DFT results

Al4SeS3 (Cm)
functional: M06-SX
calculated band-gap energy: 2.15 eV

alpha-ZnP2 (P43212), +1.5% shear strain between [001] and [100]
functional: DD-r²SCANH
calculated band-gap energy: 2.24 eV
experiment: unstrained ZnP2 (P41212): band gap = 2.21 eV (optical spectra)